Zn3Mg3S4Se2 (space group P3m1) by PBEsol -> lowest Γ-point phonon frequency excluding acoustic modes (imaginary reported as negative) 32.09 cm^-1, ε∞ (isotropic average) 5.394, κl,avg (300 K) 9.944 W/m·K, lattice thermal conductivity κ⊥ (normal to c) at 300 K 12.46 W/m·K, isotopically pure lattice thermal conductivity κ_pure at 300 K, averaged over x, y and z 10.34 W/m·K, static refractive index n(0) averaged over directions 2.322
Ni2HfAs2 (space group P-3m1) by PET-OMat-S (machine-learned potential) -> lowest Γ-point phonon frequency excluding acoustic modes (imaginary reported as negative) 91.81 cm^-1
Cr4MoSc (space group F-43m) by r2SCAN -> enthalpy of formation 0.2 eV atom⁻¹
WLiRbO4 (space group I-4), -3.6% uniaxial strain parallel to [001] by HSE06 -> length of lattice vector a 5.840 Å, c 7.737 Å, D_calc 4.282 g/cm3, ⟨dNN⟩ 1.970 Å, shortest Rb nearest-neighbour distance 3.003 Å, largest Rb–ligand distance in the first coordination shell 3.503 Å
Cu2AgIr (space group P4/mmm), under 5 GPa pressure by PET-OMat-S (machine-learned potential) -> lowest Γ-point phonon frequency excluding acoustic modes (imaginary reported as negative) 91.01 cm^-1
L12 Zn3Nb (space group Pm-3m) by r2SCAN -> enthalpy of formation -0.2 eV atom⁻¹
SnPdBaSi2 (space group I4mm) by LAK -> cell volume per atom 23 Å3/atom
ordered Sn0.5Si1.5GeC (space group Pmm2) by optB88-vdW -> calculated VBM–CBM gap 0.0 eV
Al5Ti3 (space group Cmmm) by r2SCAN -> D_calc 3.647 g/cm3, ⟨dNN⟩ 2.763 Å, length of lattice vector a 7.923 Å, cell parameter along the b axis 8.221 Å, c 3.894 Å, average nearest-neighbor distance at the 12-coordinate Ti site 2.821 Å
YKSTe (space group R3m) by vdW-DF-cx -> enthalpy of formation -1.7 eV atom⁻¹
ordered Ga0.8Al0.2N (space group Imm2) by r2SCAN0 -> calculated lowest direct bandgap 4.413 eV [expt.: Ga0.8Al0.2N (alloy, wurtzite, P63mc): band gap = 3.88 eV (film, 295 K, optical transmission)]
Fe2Co (space group Cmmm) by WC (remark: doubtful: it includes the strain energy of another functional's geometry) -> enthalpy of formation -0.1 eV atom⁻¹